## AlIn2N3 (space group P-3m1)
PBEsol results
harmonic mean of the directional hole effective masses: 0.636 m_e

## MoWSe2Te2 (space group Cm), +2.4% strain along the [010] axis, no transverse cell relaxation
LDA results
harmonic mean of the directional hole effective masses: 1.176 m_e

## GeScSb3S7 (space group P3m1)
optB86b-vdW results
harmonic mean of the directional hole effective masses: 0.993 m_e

## Y3BePS4 (space group P-43m)
PBE results
harmonic mean of the directional hole effective masses: 1.007 m_e
shear modulus (VRH average): 33.92 GPa
Hill Young's modulus E_H: 88.43 GPa
C11: 105.9 GPa
C12: 59.63 GPa

## In2Ag4Cl5Br (space group P3m1), +2% biaxial strain in the (10-10) plane
PBE results
harmonic mean of the directional hole effective masses: 1.274 m_e
strain energy E_s: 1.334 meV atom⁻¹
mean in-plane stress (negative in compression): 0.365 GPa

## BaPbW2O8 (space group I-4)
LDA results
harmonic mean of the directional hole effective masses: 2.574 m_e

## NbTaLiNaO6 (space group R3), -0.75% equibiaxial strain in (0001)
vdW-DF-cx results
harmonic mean of the directional hole effective masses: 2.314 m_e
strain energy E_s: 0.910 meV atom⁻¹
mean in-plane stress (negative in compression): -1.761 GPa

## SnZrHfGeO8 (space group Pm)
PBEsol results
harmonic mean of the directional hole effective masses: 1.729 m_e

## In6P5As (space group C222)
r2SCAN results
harmonic mean of the directional hole effective masses: 0.144 m_e

## GaSe (space group P-6m2)
PBE+D3(BJ) results
harmonic mean of the directional hole effective masses: 0.202 m_e
experiment: hole mass = 1.1 m_e (epsilon (AB stacking), in the basal plane, 85 K, ARPES)

## hexagonal Y2O3 (space group P-3m1)
r2SCAN results
harmonic mean of the directional hole effective masses: 0.936 m_e

## Ge5SiN8 (space group R-3m), under uniaxial strain of -2.4% in the [1-100] direction
LDA results
remark: doubtful
harmonic mean of the directional hole effective masses: 0.786 m_e

## Cd4MgSe2Te3 (space group I-4m2)
PBEsol results
harmonic mean of the directional hole effective masses: 0.190 m_e

## GaInO3 (space group Cm), under uniaxial strain of -1.2% in the [010] direction
PBE results
harmonic mean of the directional hole effective masses: 3.994 m_e
strain energy E_s: 1.030 meV atom⁻¹
σ_uniaxial (tensile > 0): -2.205 GPa

## TiHfPb2O6 (space group Imm2)
PBEsol results
harmonic mean of the directional hole effective masses: 0.493 m_e

## Pb2SSe, two-dimensional structure
PBE results
remark: doubtful
harmonic mean of the directional hole effective masses: 0.133 m_e